β-PbF2, started as Aea2; r2SCAN (remark: doubtful: it includes the strain energy of another functional's geometry); E − E(Pnma): -2.23 meV atom⁻¹
Li2NbOsO6 (R3), -2.4% biaxial strain in the (0001) plane; PBE; relative change in the (0001) interplanar spacing: 1.954 %
Ga3Al3NAs5 (Pmm2), +1.6% biaxial strain in the (001) plane, other dimensions held; HSE06@PBE; calculated band gap Eg: 1.07 eV
HgZn3S3Se (P3m1); PET-OMat-S (machine-learned potential); V/N: 22.6 Å^3/atom
TaNbW2 (C2/c); revTPSS (remark: doubtful: it includes the strain energy of another functional's geometry); total energy with respect to the C2/m configuration with 44% unlike-atom pairs: -0.770 meV atom⁻¹
cubic perovskite SrTiO3, +1% uniaxial strain along [110]; PET-MAD-S 1.6 (machine-learned potential) (remark: without LO-TO splitting); maximum zone-center phonon frequency (no LO-TO splitting): 521 cm^-1 [measured: unstrained SrTiO3 (cubic perovskite, Pm-3m): highest zone-centre phonon 546 cm⁻¹ (earlier experimental reports)]
CoNiCuAl (P4mm); EAM (force field) (remark: doubtful: it relaxed to a cell whose proportions differ from the given one's by over 8%); lowest optical phonon frequency at Γ (imaginary shown as negative): 165.0 cm^-1
Cd5Zn3Se8 (Cm); HSE06@PBE; calculated band gap Eg: 1.40 eV